* Zr4Te5S (space group C2/m): DFT-HSE06 calculated band gap 0.00 eV
* Ru3GaC (space group Pm-3m), on the lattice of Co3GaC: DFT-r2SCAN mean distance to the nearest neighbour 2.001 Å, mean distance from the Ru site to its 2 nearest neighbours 1.848 Å
* scandium(III) telluride (space group No. 70), P = 2 GPa: TPSSh calculated smallest direct gap 0.319 eV
* GaMo$_{2}$C MAX phase (space group No. 194), uniaxial strain ε = -2.4% along [0001]: rSCAN density of states within about 0.2 eV of the Fermi level 0.543 states/eV per atom
* Zn$_{6}$SSe$_{2}$Te$_{3}$ (space group No. 6): PET-OMAD-S (machine-learned potential) volume 24.5 Å³/atom
* VZr$_{2}$S$_{4}$Se$_{2}$ (space group No. 156): r2SCAN+D3(BJ) lattice constant a 3.495 Å, lattice constant c 19.14 Å, density 4.263 g/cm³, mean distance to the nearest neighbour 2.555 Å, shortest distance from Zr to its first shell of neighbours 2.561 Å, longest distance from Zr to its first shell of neighbours 2.564 Å
* Al$_{2}$Ga$_{5}$P$_{4}$Sb$_{3}$ (space group No. 160), (10$\bar{1}$0) biaxial strain, ε = -2.4%: PET-OMAD-S (machine-learned potential) volume 23.0 Å³/atom
* BaLaFeNbO6 (space group I-4): DFT-PBEsol reflectance at 589 nm 18.94 %, refractive index at 589 nm 2.474, extinction coefficient at 589 nm 0.374, refractive index at 193 nm 2.075, extinction coefficient at 193 nm 0.996
* Rh2RuAl4 (space group R3m), -1% biaxial strain in the (0001) plane: DFT-PBEsol calculated band gap 0.00 eV
* AlCo$_{3}$MoV$_{3}$ (space group No. 187), at the lattice parameters of Ti$_{3}$MoCo$_{3}$Al: DFT-r2SCAN density of states within about 0.2 eV of the Fermi level 1.212 states/eV per atom
* ZrHf$_{3}$O$_{8}$ (space group No. 115), (110) biaxial strain, ε = -3%: MACE-MPA-0 (machine-learned potential) volume 10.8 Å³/atom
* AlPd$_{4}$Mg$_{3}$ (space group No. 139): PET-MAD-S 1.6 (machine-learned potential) lowest optical phonon at the zone centre (negative if imaginary) 97.74 cm⁻¹
* Mg2Sc2Pt3 (space group R-3m), -3% biaxial strain in the (0001) plane: DFT-r2SCAN density of states within about 0.2 eV of the Fermi level 0.488 states/eV per atom, energy relative to the unstrained cell 21.42 meV/atom, mean in-plane stress, positive in tension -6.158 GPa
* CuCo$_{2}$Ru$_{2}$ (space group No. 107): PET-OMat-S (machine-learned potential) formation energy 0.21 eV/atom
* PbCdTl$_{2}$S$_{4}$ (space group No. 121): DFT-r2SCAN volume 26.5 Å³/atom
* Sb$_{3}$AsN$_{12}$ (space group No. 160): DFT (LDA) (remark: doubtful: the gap is so narrow that the bands may be crossed or inverted) calculated band gap 0.05 eV
* AgCuAlInSe4 (space group I-4): MACE-MPA-0 (machine-learned potential) (remark: without LO-TO splitting) highest zone-center phonon frequency 331 cm-1
* CO2 (space group P42/mnm), at 6 GPa: r2SCAN+rVV10 volume 10.6 Å³/atom; vs lab value: CO2 (Pa-3) at ambient pressure: volume = 14.82 Å³/atom (150 K, diffraction)
* GaNb (space group No. 62): MS0 (remark: doubtful: it includes the strain energy of another functional's geometry) formation energy -0.41 eV/atom
* SnNi$_{7}$ (space group No. 187): SCAN+rVV10 calculated band gap 0.00 eV
* IrBaGeO$_{6}$ (space group No. 149), (0001) biaxial strain, ε = +2%: rSCAN calculated band gap 0.00 eV
* Mo2SSe3 (space group P3m1): GW (G0W0 from PBE) calculated band gap 1.16 eV
* Rb3VSeTe3 (space group R3m): DD-PBE0 calculated band gap 1.79 eV
* KRbC$_{2}$O$_{2}$ (space group No. 63), uniaxial strain ε = +3% along [010]: DFT-PBEsol energy relative to the unstrained cell 3.264 meV/atom, uniaxial stress, positive in tension 2.067 GPa